First-principles data

GePbC2 (P-6m2) by rVV10 → Voigt–Reuss–Hill shear modulus 28.97 GPa, modulus of elasticity (Hill average) 74.12 GPa, C11 246.5 GPa, C12 118.8 GPa, C13 8.03 GPa, C33 25.88 GPa
Pt2Ni2GeSi3 (Pm) by PET-OMat-S (machine-learned potential) → Voigt–Reuss–Hill shear modulus 65.09 GPa, modulus of elasticity (Hill average) 172.0 GPa, Poisson's ratio (Voigt–Reuss–Hill average) 0.321, v_L (polycrystal) 5.034 km/s, transverse acoustic velocity v_T in polycrystalline form 2.584 km/s, Debye characteristic temperature from elastic data 356.3 K
metacinnabar (mercury(II) sulfide) by Stillinger-Weber (force field) → Voigt–Reuss–Hill shear modulus 24.21 GPa, modulus of elasticity (Hill average) 64.98 GPa, C11 92.77 GPa, C12 56.50 GPa, C44 29.37 GPa, Poisson's ratio (Voigt–Reuss–Hill average) 0.342; vs lab value: C11 81.3 GPa (cubic), C12 62.2 GPa (β, 300 K), C44 26.4 GPa (β, 300 K)
BiSc2InN4 (P4/mmm), lattice parameters set to YSc2InN4 values by SevenNet-0 (machine-learned potential) → Voigt–Reuss–Hill shear modulus 86.74 GPa, modulus of elasticity (Hill average) 227.9 GPa, C11 363.2 GPa, C12 108.2 GPa, C13 134.0 GPa, C33 356.6 GPa
zinc-blende tantalum(IV) carbide by PET-MAD-S 1.6 (machine-learned potential) → Voigt–Reuss–Hill shear modulus 79.65 GPa, modulus of elasticity (Hill average) 213.8 GPa, C11 318.8 GPa, C12 178.2 GPa, C44 86.55 GPa; vs lab value: TaC (Fm-3m): shear modulus 216 GPa (room-temperature experiment of Brown et al. 1966), Young's modulus 560 GPa
YGaO3 (R32) by MACE-MPA-0 (machine-learned potential) → Voigt–Reuss–Hill shear modulus 58.68 GPa, modulus of elasticity (Hill average) 156.6 GPa, C11 257.8 GPa, C12 128.4 GPa, C13 112.2 GPa, C33 211.8 GPa
B2 YRh (Pm-3m) by GGA-PBEsol → Voigt–Reuss–Hill shear modulus 37.86 GPa, modulus of elasticity (Hill average) 102.9 GPa, C11 166.6 GPa, C12 98.19 GPa, C44 40.53 GPa, direction-averaged Drude plasma frequency 4.348 eV
K2PtC2 (P-3m1) by GGA-PBE → Voigt–Reuss–Hill shear modulus 18.17 GPa, modulus of elasticity (Hill average) 47.22 GPa, C11 38.03 GPa, C12 15.94 GPa, C13 9.47 GPa